With HSE06 hybrid DFT, we obtain for CrNiSi [No. 62] (up-down-up-down spin configuration) a largest local magnetic moment (spin contribution) of 3.164 Bohr magnetons. Calculations on layered LiCrO2 [R-3m] (spins alternating (0001) planes) with PBE0 yield a largest local magnetic moment (spin contribution) of 2.891 Bohr magnetons. When LiCrO2 (R-3m) is measured, the ordered moment is 2.68 μB (for Cr, neutron diffraction). Calculations on LiCrS2 [P-3m1] (on the lattice of LiCrSe2) with HSE06 hybrid DFT yield a largest local magnetic moment (spin contribution) of 3.093 Bohr magnetons. In the lab, unstrained LiCrS2 (P-3m1) shows an ordered moment of 2.26 μB (powder, for Cr, neutron diffraction). Calculations on SrIrPdO6 [P312] with r2SCAN meta-GGA yield a largest local magnetic moment (spin contribution) of 1.450 Bohr magnetons. With HSE06 hybrid DFT, we obtain for MnTe [No. 194] (-1% (0001) biaxial strain) a largest local magnetic moment (spin contribution) of 4.304 Bohr magnetons. Measurements on unstrained MnTe (NiAs type, P63/mmc) find an ordered moment of 5 μB (for Mn). With GGA-PBEsol, we obtain for Ba4CrCuF12 [No. 12] a largest local magnetic moment (spin contribution) of 2.703 Bohr magnetons. Calculations on FePd3 [No. 59] (all spins aligned parallel) with WC yield a largest local magnetic moment (spin contribution) of 3.289 Bohr magnetons. When FePd3 (Cu3Au type, Pm-3m) is measured, the ordered moment is 2.73 μB (for Fe, 300 K, neutron diffraction and magnetization). With HSE06+D3(BJ), we obtain for VS3 [P-1] (+3% shear strain between [100] and [010]) a largest local magnetic moment (spin contribution) of 1.184 Bohr magnetons, an energy difference ΔE with respect to the unstrained lattice of 1.779 meV atom⁻¹ and a shear stress τ of 1.130 GPa.